1. La₂MoO₆ (space group I4₁/acd): HSE06 calculated minimum vertical gap between the valence and conduction bands 4.14 eV; vs expt.: optical gap 3.65 eV (at an unstated temperature, by reflection spectroscopy, on a powder)
2. BaGaLaO₄ (space group P2₁2₁2₁): HSE06, on the structure from r2SCAN high-frequency dielectric constant (HSE06) 3.84
3. Cd₂S₃Zn (space group Cmc2₁): HSE06 calculated minimum vertical gap between the valence and conduction bands 2.54 eV
4. CCdN₂ (space group R3̄m): HSEsol calculated minimum vertical gap between the valence and conduction bands 3.66 eV, calculated E_g (with SOC) 3.59 eV, D_calc 4.91 g cm⁻³, decomposition energy (negative if stable) 63 meV/atom
5. Cu₂NiO₃ (space group Pmmn): r2SCAN+U thermal-conductivity-weighted median phonon mean free path Λ_50 at 300 K (Boltzmann transport, r2SCAN with Hubbard U) 104.4 nm, four-phonon contribution to the total scattering rate of heat-carrying phonons at 300 K (BTE, r2SCAN+U) 5.7 %
6. BaCdGa₄O₈ (space group P3̄1m): HSEsol atomic volume 13 A^3/atom
7. BaO₁₄Ta₈ (space group Pbam): r2SCAN phononic thermal conductivity κ_ph parallel to the crystallographic a axis at 300 K from the BTE at the r2SCAN level 7.18 W/(m K), lattice thermal cond. κ_latt ∥ b (T = 300 K, r2SCAN, Boltzmann eq.) 9.80 W/(m K), c-axis lattice thermal conductivity at 300 K from the Boltzmann transport equation with r2SCAN 11.63 W/(m K), phonon mean free path at 50% cumulative lattice thermal conductivity at 300 K (BTE, r2SCAN) 98.6 nm, direction-averaged phonon thermal conductivity of the isotopically pure crystal at 300 K from the Boltzmann transport equation with r2SCAN 9.60 W/(m K), four-phonon scattering fraction for heat-carrying modes at 300 K from the Boltzmann transport equation with r2SCAN 2.6 %
8. ClFHTl (110) (space group Ima2): r2SCAN+rVV10 (remark: perhaps lowered by a distortion) specific surface energy 0.5 J/m²
9. Au₉LaZn₃ (space group C2/m): Meep, on r2SCAN ER of the wire-grid polarizer (WGP) at 365 nm 20.7 dB, wire-grid polarizer transmittance at 365 nm 64 %
10. B₂Ca₃Pt₇ (space group R3̄m): r2SCAN D_calc 12.65 g cm⁻³, decomposition energy (negative if stable) -39 meV/atom, energy of cohesion 5.78 eV atom⁻¹, DOS(E_F) 0.19 per eV per atom
11. BaN₂Si (space group Cmce): r2SCAN+rVV10 lattice contribution to the thermal conductivity at 300 K, maximized over direction (Boltzmann equation, r2SCAN functional) 10.58 W/(m K)
12. AlRu₂Sc (100) (space group P4/mmm): r2SCAN specific surface energy 2.2 J/m²
13. Ni₆TiW (space group P6̄m2): r2SCAN, from the Fermi surface directionally averaged Drude plasma energy 3.17 eV
14. Cd₃Mg₂Se₅ (space group Cmc2₁): r2SCAN low-frequency dielectric constant 8
15. FeIn₃ (space group P4₂/mnm): r2SCAN enthalpy of formation 0.1 eV atom⁻¹
16. Bi3ScS6 (space group R-3): r2SCAN total magnetic moment per atom 0.0 Bohr magnetons per atom
17. InTa2Se4 (space group P-6m2): r2SCAN D_calc 7.94 g cm⁻³, decomposition energy (negative if stable) 26 meV/atom, energy of cohesion 4.85 eV atom⁻¹, DOS(E_F) 0.38 per eV per atom
18. CHf₆ (101̄1) (space group R3̄): r2SCAN work function Φ 3.4 eV
19. CsK₂O₈P₂Sc (space group P3̄m1): HSE06 calculated band-gap energy 6.2 eV
20. MgPt₂ (space group Fd3̄m): r2SCAN atomic volume 17 A^3/atom
21. CaGa₂Li₃ (space group Cmcm): PBEsol shear modulus μ 21 GPa, E-modulus 52 GPa
22. YPdAl4Ge2 (space group R-3m): r2SCAN total magnetic moment per atom 0.0 Bohr magnetons per atom
23. Sc3SnB (space group Pm-3m): r2SCAN atomic volume 20 A^3/atom; vs expt.: volume 19.10 Å³/atom (diffraction)
24. rock-salt YTe (space group Fm-3m), no spin: r2SCAN+rVV10 D_calc 6.20 g cm⁻³, energy of cohesion 4.95 eV atom⁻¹, DOS(E_F) 0.564 per eV per atom
25. CaTe₃Zn₂ (space group Cc): ensemble Monte Carlo (on r2SCAN's valleys corrected by HSE06) (v_peak − v_d(2E_peak))/v_peak for electrons 30 %, peak electron drift velocity 1.17 10⁷ cm/s, electric field to reach 90% of the maximum electron drift velocity 24 kV/cm, electron mobility parallel to the electric field (Monte Carlo) 550 cm² V⁻¹ s⁻¹, electric field at peak electron drift velocity 32 kV/cm, average carrier energy for electrons under a 100 kV/cm applied field 0.457 eV
26. Ag₂AlGaS₄ (space group I4̄): perturbation theory (r2SCAN) ε_∞ (AMSET input) 5.7
27. Cu₃S₄V (111) (space group P4̄3m): r2SCAN (remark: may be polar) specific surface energy 0.7 J/m²
28. MgNi₃Si₂ (space group Imm2): r2SCAN phonon-limited resistivity at 300 K along the most conductive direction (r2SCAN) 22.17 μΩ cm, maximum-to-minimum directional resistivity ratio from the r²SCAN functional 1.43, Ziman resistivity ρ_e-ph at T = 77 K (r²SCAN) 3.74 μΩ cm, temperature coefficient of resistivity (TCR) due to electron-phonon scattering at 300 K, calculated with r2SCAN 0.382 % per K, Drude momentum relaxation time at T = 300 K calculated with r²SCAN 19.4 fs, Drude plasma frequency calculated with r2SCAN 3.09 eV
29. BeCu₂SnTe₄ (112) (space group I4̄): r2SCAN (remark: may be polar) specific surface energy 0.4 J/m²
30. Al₄Co₅Ge (space group P4/mmm): PBEsol bulk elastic modulus 193 GPa
31. NbO₃Pb (space group Imma): r2SCAN enthalpy of formation -2.2 eV atom⁻¹
32. LaAuTl2 (space group I4/mmm): isotropic Eliashberg theory in PBEsol superconducting critical temperature T_c from the isotropic Eliashberg equations 2.4 K